Sc₄CS₃ in I4/mmm, no. 139, Cl incorporated on the S sublattice (site 2 of 2), 1 in 12 by HSE06 hybrid DFT -> density of states within about 0.4 eV of the Fermi energy 0.288 states/eV per atom
germanium(IV) selenide in I4̄2d, no. 122, Nb incorporated on the Ge sublattice, 1 in 10 by sX-LDA -> calculated largest eigenvalue gap in the neighborhood of the Fermi level 1.217 eV, calculated energy separation between the highest filled and lowest empty states 1.217 eV, total magnetization of the cell 1 μB, maximum spin magnetic moment on a single atom 0.795 μB; vs experiment: undoped GeSe2 (amorphous): optical gap 2.24 eV (298 K, approximate)
Sr₂SnI₆ in C2/m, no. 12, 2D form, 2 layers by rVV10 -> conduction-band effective mass 0.50 mₑ
RuBiAs in P2₁/c, no. 14 by rev-vdW-DF2 -> density of states within about 0.4 eV of the Fermi energy 0.641 states/eV per atom
KZnB₃O₆ in P1̄, no. 2, Bi incorporated on the Zn sublattice, 1 in 4 by vdW-DF (remark: doubtful: differences from other cells or methods may come from unequal k-meshes, smearings or other settings) -> maximum spin magnetic moment on a single atom 0.658 μB
ScPt₂Zn₂Ga₂ in R3̄m, no. 166 by PET-MAD-S 1.6 (machine-learned potential) -> bulk modulus 113 GPa
Ba₃TaSn₂O₉ in P2/m, no. 10, neutral vacant Ba site (site 1 of 2), 30-atom cell, from the pure elements by HSE06 hybrid DFT (remark: doubtful: it includes the strain energy of another functional's geometry) -> formation energy E_f 2.97 eV
V₇SiAl₄C₄ in P3̄m1, no. 164, middle pair by HSE06 hybrid DFT -> density of states within about 0.4 eV of the Fermi energy 0.430 states/eV per atom
bismuth selenide iodide in P2₁/m, no. 11, 2D form, 1 layer by DFT-LDA (remark: doubtful: it includes the strain energy of another functional's geometry) -> E_form -0.50 eV per atom
Cu₂MnGeS₄ in Pmn2₁, no. 31 by r²SCAN+rVV10 -> maximum spin magnetic moment on a single atom 4.304 μB; vs experiment: ordered moment 4.3 μB (for Mn, neutron diffraction)
Li₃Tl₂Br₅ (010) in C2/m, no. 12, 4.2 Å film by HISS -> calculated VBM–CBM gap 5.26 eV
Sc₄RhPd₃ in P4/mmm, no. 123, In incorporated on the Pd sublattice (next to 6 Pd and 8 Sc), 1 in 12 by DFT (PBEsol) -> ΔE_sub 1.09 eV
Mn₂Fe₂Co (010) in Fmmm, no. 69, 3.9 Å film by SOGGA -> work function φ 4.86 eV
CrRu₃Pt₂ in Pm, no. 6 by PET-OMat-S (machine-learned potential) -> modulus of rigidity (Hill average) 130.9 GPa, E_VRH 339.0 GPa, maximum phonon frequency at Γ (simulation cell) 230.1 1/cm, alloy formation enthalpy from the P6̄2m parent compounds CrRu₅ and CrPt₅ -17.44 meV per atom, isotropic Poisson ratio (VRH) 0.295, polycrystalline longitudinal sound velocity 5.522 km s⁻¹
CrPd₁₄Ag in P4/mmm, no. 123, neutral vacant Pd site (site 4 of 5), 32-atom cell by DFT (PBEsol) -> mean outward relaxation of the nearest neighbours around the defect -0.047 angstrom, maximum host-atom displacement Δr_max 0.065 angstrom
MoInO₄ in Cmmm, no. 65 by HISS (remark: doubtful) -> conduction-band effective mass 2.05 mₑ
Ni₃Cu₃S₈ in R3̄m, no. 166, Li incorporated on the Cu sublattice (6-fold site), 1 in 6 by DFT (PBEsol) -> ΔE_sub -0.75 eV
Mg₅In in C2, no. 5, Zn incorporated on the Mg sublattice (site 5 of 5), 1 in 50 by TM (remark: doubtful: it includes the strain energy of another functional's geometry) -> ΔE_sub 0.25 eV
ordered CdS₀.₈₇₅Se₀.₁₂₅ in P3m1, no. 156, neutral vacant S site (site 5 of 7), 48-atom cell by r2SCAN meta-GGA -> mean outward relaxation of the nearest neighbours around the defect -0.419 angstrom, maximum host-atom displacement Δr_max 0.722 angstrom
inverse Heusler Fe₂CoAl by EAM (force field) -> bulk modulus 149 GPa
Ga₃AlN₃P in R3m, no. 160 by DFT (PBEsol) -> bulk modulus 149 GPa
Fe3Pt2Ni in C2/m by HSE06 hybrid DFT (remark: doubtful: it includes the strain energy of another functional's geometry) -> E_form -0.33 eV per atom
ZrSnSe₄, Ga incorporated on the Sn sublattice in a sheet, 25% Ga by MVS -> density of states within about 0.4 eV of the Fermi energy 0.370 states/eV per atom
ordered Cd₀.₅Zn₀.₅Te in R3m, no. 160, Al incorporated on the Cd sublattice, 1 in 7 by HSE06 hybrid DFT -> calculated largest eigenvalue gap in the neighborhood of the Fermi level 1.624 eV, calculated energy separation between the highest filled and lowest empty states 0.000 eV
manganese monoselenide in Amm2, no. 38, Sb incorporated on the Se sublattice (5-fold site), 1 in 12 by PET-OMat-S (machine-learned potential) -> ΔE_sub 1.26 eV
Ir₅Rh (110) in Amm2, no. 38, 5.8 Å film by PET-OMat-S (machine-learned potential) -> γ_surf 2.58 J/m^2
Au₄Ag₇ in P6̄m2, no. 187, neutral Au-on-Ag antisite defect (11-fold site), 33-atom cell by r²SCAN+SOC -> density of states within about 0.4 eV of the Fermi energy 0.269 states/eV per atom
Nb₄O₅ in P4₂/nmc, no. 137, Lu incorporated on the Nb sublattice, 1 in 16 by mBEEF (remark: doubtful: it includes the strain energy of another functional's geometry) -> ΔE_sub -1.43 eV
Mg₂YCu₉ in R3̄m, no. 166, Au incorporated on the Cu sublattice (site 1 of 3), 11.1% Au by DFT-LDA -> density of states within about 0.4 eV of the Fermi energy 0.433 states/eV per atom
PdTaF6 in C2/m, sheet, 2 layers by HSE06+D3(BJ) -> calculated VBM–CBM gap 0.00 eV
BaAgSbSe₃ in P2₁/m, no. 11 by DFT-LDA -> hole effective mass (harmonic mean over directions) 0.854 mₑ
Ni₅SiS₂ in I4/mmm, no. 139 by PBEsol+DMFT -> largest persistent d-electron local moment in the paramagnet 0.096 μB, max. d-shell μ_inst 1.033 μB, m*/m_band 1.328